First-principles data

compound	space group	system	observed	theory	remark	calculated energy gap [eV]
Cs2SnBrI3	Immm	-	-	LDA	-	0.96
LiNi4Sb	F-43m	-	-	HSE06	-	0.00
NaLi3B2F10	C2/m	+1% biaxial strain in the (001) plane	-	HSE06	-	9.52
Mo2Ru2CoIrSi6	Fmm2	+3.6% shear strain between [010] and [001]	-	HSE06	-	0.00
ZrSi2C3	Pmm2	-	-	TPSSh	-	0.63
Ge2Si	I-4m2	+3% shear strain between [001] and [110]	-	HSE06	-	0.90
BAl2PAs2	Immm	-	-	HSE06	-	0.00
Zr6Si2Al	P-62m	-	-	HSE06	-	0.00
La3FeBi	R3m	+2% biaxial strain in the (0001) plane	-	HSE12s+SOC	-	0.00
TiSi2	P6_422	-	TiSi2 (face-centred orthorhombic, Fddd): band gap = 0 eV (a metal, no gap)	HSE06	-	0.00
Pt2CuGa2	P-3m1	-	-	HISS	-	0.00
Ru3Al5	Cmm2	-	-	revTPSS	-	0.00
BaTeF6	C2/m	on the lattice of SrTeF6	-	DD-RSH-CAM	doubtful: a control may not isolate what it is meant to, or may not be quite as described	8.33
BaPtS6	P-1	-	-	HSE06	-	2.34
NaSr2SbO	P4/mmm	-	-	rSCAN	-	0.78
Mn3FeAl4	P4/mmm	-1.5% biaxial strain in the (110) plane	-	HSE03	doubtful: it relaxed to a cell whose proportions differ from the given one's by over 8%	0.00
GeSb2Se4	R-3m	-	-	HSE06	-	0.42
InGaZnO4	R3m	-2% biaxial strain in the (0001) plane	unstrained InGaZnO4 (R-3m): band gap = 3.27 eV (powder, optical gap)	HSE06	-	2.98
L12 Fe3Pt	Pm-3m	+1.5% biaxial strain in the (111) plane	-	HSE06	-	0.00
MgBePb2P2As2	P1	-	-	r²SCAN	-	0.24
Cs2Rb2CdP2	R-3m	-	-	DD-r2SCANH	-	1.79
AsFCl2	Cm	at 3 GPa	-	DD-RSH-CAM	-	5.13
BiPO4	I4_1/a	-	BiPO4 (phase not stated): band gap = 3.7 eV	HSE06	-	5.05
CaSnSeO6	P312	-	-	r2SCAN+D3(BJ)	-	3.05
thortveitite-type Sc2Si2O7	-	+0.5% uniaxial strain along [001]	-	B1WC	-	6.11
Ba2LaTaO6	R-3	-2.4% biaxial strain in the (10-10) plane	-	B1WC	-	4.92
InGa4P2Sb3	R3m	-	-	HSE12	doubtful	0.27
MgLaCu2	P6_3/mmc	-	-	PBEsol	-	0.00
antiperovskite Sc3InN	Pm-3m	-3% uniaxial strain along [111], other dimensions held	-	HSE06	-	0.00
Ti4NiPd	Cmmm	on the lattice of Ti4PdAu	-	HSE06	-	0.00
SrLaCu2As2	P-3m1	on the lattice of SrLaPt2As2	-	HSE06	-	0.00
Y2ScGaN4	Pmmm	-	-	HSE06	-	1.55